BaSr2S3 (C2/m)
functional: MACE-MPA-0 (machine-learned potential)
bulk modulus: 45 GPa

rhombohedral CuAlS2 (R-3m)
functional: PET-OMat-S (machine-learned potential)
volume: 18.9 Å³ per atom
lab value: CuAlS2 (I-42d): volume 18.38 Å³/atom (diffraction)

B2NP, sheet
functional: r2SCAN
mean distance to the nearest neighbour: 1.566 Å
height between the outermost atoms: 1.890 Å
lattice constant a: 4.894 Å
lattice constant b: 5.135 Å
mean distance from the P site to its 3 nearest neighbours: 1.886 Å

tetragonal MgCdRh8Zn4Si2 (I4/mmm)
functional: LDA
remark: doubtful: it includes the strain energy of another functional's geometry
formation energy: -0.56 eV per atom

rhombohedral BiNiO3 (R3c), +1% uniaxial strain along [0001]
functional: r2SCAN
energy relative to the unstrained cell: 0.452 meV/atom
uniaxial stress, positive in tension: 1.590 GPa

Fr2AgCl6 (Fm-3m), at 6 GPa
functional: MGGAC
density of states within about 0.2 eV of the Fermi level: 0.335 states/eV per atom

tetragonal MnVRh2 (P4/mmm)
functional: PBEsol
remark: not the ground state
lattice constant a: 2.720 Å
lattice constant c: 21.26 Å
density: 9.874 g/cm³
mean distance to the nearest neighbour: 2.607 Å

Pt8Cu (I4/mmm)
functional: PBEsol
remark: without LO-TO splitting
highest zone-center phonon frequency: 191 cm⁻¹